| Crystal | Space group | System | Functional | Remark | Volume [Å³/atom] | experiment |
|---|---|---|---|---|---|---|
| WMoS3Se | P3m1 | - | vdW-DF | - | 21 | - |
| Ga1 In3 N4 | R3m | - | DFT (PBEsol) | - | 14 | - |
| inverse perovskite Ca₃PbO | - | uniaxially strained by +1% along [110] | r2SCAN meta-GGA | - | 23 | unstrained Ca3PbO (Pm-3m): volume = 22.77 Å³/atom (diffraction) |
| Mo1 S4 Se4 W3 | P3m1 | - | PBE+D3(BJ) | - | 19 | - |
| Sc2InGaO6 | R3 | +0.5% biaxial strain in the (0001) plane | DFT (PBE) | - | 12 | - |
| C2 Hf5 N3 | I4/mmm | uniaxially strained by +1.2% along [001] | PET-OMat-S (machine-learned potential) | - | 12 | - |
| Hf2 O8 Ti1 V1 | Cm | +2% equibiaxial strain in (100) | r2SCAN meta-GGA | - | 13 | - |
| Ba1 Sb2 | P2₁/m | uniaxially strained by +3% along [010] | PET-MAD-S 1.6 (machine-learned potential) | - | 37 | - |
| Cd1 Ga4 O8 Zn1 | F-43m | - | DFT (PBEsol) | - | 11 | - |
| Ge2 Mo1 Si2 Ta1 | Amm2 | - | MACE-MPA-0 (machine-learned potential) | - | 15 | - |
| rock-salt TiN | Fm-3m | - | DFT (PBEsol) | - | 9 | volume = 9.51 Å³/atom (diffraction) |
| Al1 As2 Ga2 Sb1 | P3m1 | - | MACE-MPA-0 (machine-learned potential) | - | 25 | - |
| Co5 Fe2 Ni1 | P4/mmm | uniaxially strained by +1% along [001] | EAM (force field) | - | 11 | - |
| AlTaC2 | P4/mmm | - | MACE-MPA-0 (machine-learned potential) | - | 11 | - |
| CaF2 | Fm-3m | - | DFT (PBEsol) | - | 13 | volume = 13.59 Å³/atom (diffraction) |
| WMo2ReS8 | Imm2 | - | GFN1-xTB (tight binding) | doubtful: it relaxed to a cell whose proportions differ from the given one's by over 8% | 17 | - |
| Pb4SSe3 | Pm | at 6 GPa | rev-vdW-DF2 | - | 25 | - |
| Ga6 K1 Na3 | I4mm | 4.5 GPa | PET-OMat-S (machine-learned potential) | - | 22 | - |
| Hf1 Mg1 O3 | P4mm | - | DFT-LDA | - | 13 | - |
| Ti8Al2C3N3 | P-3m1 | - | DFT (PBE) | - | 12 | - |
| LiCd3 | Pm-3m | - | DFT (PBEsol) | - | 19 | - |
| RuCo5 | Amm2 | +1.5% biaxial strain in the (100) plane | DFT (PBEsol) | - | 11 | - |
| InAlN2 | P3m1 | - | PET-OMAD-S (machine-learned potential) | - | 13 | - |
| Al1 As4 Ga1 In2 | Cm | - | PET-MAD-S 1.6 (machine-learned potential) | - | 26 | - |
| InBi | P4/nmm | +0.5% biaxial strain in the (001) plane | DFT (PBE) | - | 31 | unstrained InBi (P4/nmm): volume = 29.88 Å³/atom (diffraction) |
| N5 Nb2 Ta2 V1 | Imm2 | - | DFT (PBEsol) | - | 10 | - |
| Ag2 Au2 S1 Se1 | Amm2 | - | PW91 | doubtful: it relaxed to a cell whose proportions differ from the given one's by over 8% | 22 | - |
| Ag1 Fe3 Ni2 Pt6 | C2/m | +2.4% equibiaxial strain in (010) | SevenNet-0 (machine-learned potential) | - | 15 | - |
| cubic perovskite BaMoO₃ | - | - | WC | - | 13 | - |
| ZnSc2PbO6 | P-6m2 | - | DFT (PBE) | - | 13 | - |
| CsCl-type RuSi | Pm-3m | - | DFT-LDA | - | 12 | - |
| Cr1 Hf2 N3 | P-3m1 | +1.5% equibiaxial strain in (0001) | PBE+rVV10L | - | 11 | - |